Crystal, Symmetry, Case, Theory, Remark, Highest Γ-point phonon frequency [1/cm], experiment
HfV3P2, I4mm, -, DFT-HSE06, without LO-TO splitting, 445, -
Na2ZnO2, R-3m, keeping the Na2NiO2 lattice, SevenNet-0 (machine-learned potential), without LO-TO splitting, 445, -
WNb6Pd, I4/mmm, -, DFT-PBEsol, without LO-TO splitting, 240, -
monoclinic Ga2S3, -, "biaxial ε_∥ = +2.4%, (001) plane", DFT-r2SCAN, without LO-TO splitting, 400, "unstrained Ga2S3 (Cc): highest zone-centre phonon 411 cm⁻¹ (powder, infrared spectroscopy)"
Ti2Sn3S7Se3, P3m1, -1.5% strain applied along the [11-20] axis, PET-OMAD-S+D3(BJ) (machine-learned potential), without LO-TO splitting, 372, -
KAgPtF6, P312, -, PET-MAD-S 1.6+D3(BJ) (machine-learned potential), without LO-TO splitting, 592, -
Na4Au2PBi, Amm2, -, DFT (LDA), without LO-TO splitting, 322, -
SrLa2Zn3, P4/mmm, -, DFT-PBEsol, without LO-TO splitting, 129, -
Ag2GaAlS4, I-4, -, DFT-r2SCAN, without LO-TO splitting, 433, -
GeS2, P21/c, keeping the SiS2 lattice, HSE06+D3(BJ), without LO-TO splitting, 456, -
Cs2IrClBr5, I4mm, -, PET-OMat-S (machine-learned potential), without LO-TO splitting, 287, -
orthorhombic ZnSiN2, -, "[001], [100] shear strain component = +1.8%", DFT-r2SCAN, without LO-TO splitting, 947, -
CdZn4O5, R3m, "biaxial ε_∥ = +3%, (0001) plane", DFT-HSE06, without LO-TO splitting, 568, -
GaB2NAs2, P3m1, at a pressure of 1.5 GPa, DFT-PBEsol, without LO-TO splitting, 917, -
SnO2, P3221, -, DFT-PBEsol, without LO-TO splitting, 751, "SnO2 (rutile, P42/mnm): highest zone-centre phonon 776 cm⁻¹ (single crystal, B2g, Raman)"
Ga3BP4, P-4m2, "+2.25% (001) biaxial strain, out-of-plane dimension fixed", DFT-r2SCAN, without LO-TO splitting, 622, -